{"formula": "monoclinic hafnium titanate (HfTiO4)", "sg": "P21/c, #14", "case": "uniaxial [100] strain of +1%", "xc": "r²SCANh", "theoretical minimum direct band gap [eV]": 3.453}
{"formula": "PbMgS2", "sg": "R3m", "xc": "rev-vdW-DF2", "theoretical minimum direct band gap [eV]": 1.667}
{"formula": "tetragonal Zr2HfPb3O9", "sg": "P4/mmm, #123", "xc": "PBEsol", "theoretical minimum direct band gap [eV]": 2.350}
{"formula": "rhombohedral AlIn3Sb3As", "sg": "R3m, #160", "xc": "B3LYP", "theoretical minimum direct band gap [eV]": 0.801}
{"formula": "zinc-blende gallium(III) arsenide", "sg": "F-43m, #216", "case": "uniaxial [111] strain of -3%", "xc": "HSE06@PBE", "theoretical minimum direct band gap [eV]": 0.659, "lab value": "unstrained GaAs (zincblende, F-43m): band gap 1.42 eV (297 K, earlier measurement quoted from literature)"}
{"formula": "orthorhombic GeSc2SeTe3", "sg": "Imm2, #44", "xc": "LDA", "remark": "doubtful: the gap is so narrow that the bands may be crossed or inverted", "theoretical minimum direct band gap [eV]": 0.160}
{"formula": "stishovite (SiO2)", "sg": "P42/mnm", "xc": "PBEsol", "theoretical minimum direct band gap [eV]": 5.318, "lab value": "optical gap 8.75 eV (single crystal, 290 K, optical absorption threshold)"}
{"formula": "Ga5AlN6", "sg": "R3", "case": "+1.6% uniaxial strain along [0001]", "xc": "PBE", "theoretical minimum direct band gap [eV]": 1.942}
{"formula": "rhombohedral SnCdF6", "sg": "R-3, #148", "xc": "GW (G0W0 from PBE)", "theoretical minimum direct band gap [eV]": 7.127}
{"formula": "W3MoS2Se6", "case": "2D sheet", "xc": "PBE", "theoretical minimum direct band gap [eV]": 1.609}
{"formula": "trigonal Mo2W2Se7Te", "sg": "P3m1, #156", "xc": "GLLB-SC", "theoretical minimum direct band gap [eV]": 1.580}
{"formula": "orthorhombic lead titanium oxide (PbTiO3)", "sg": "Amm2, #38", "xc": "rSCAN", "theoretical minimum direct band gap [eV]": 2.962}
{"formula": "tetragonal Zr2HfGeO8", "sg": "P-4m2, #115", "case": "P = 10 GPa", "xc": "HSE06@PBE", "theoretical minimum direct band gap [eV]": 2.499}
{"formula": "zinc-blende SiGe", "sg": "F-43m, #216", "xc": "PBE", "theoretical minimum direct band gap [eV]": 1.675}
{"formula": "YScGaN3", "sg": "Cmmm", "xc": "PBEsol", "theoretical minimum direct band gap [eV]": 0.511}
{"formula": "GaIn4AlTe3Se3", "case": "2D sheet, in-plane strain: -0.75%, biaxial", "xc": "PBE", "theoretical minimum direct band gap [eV]": 1.739}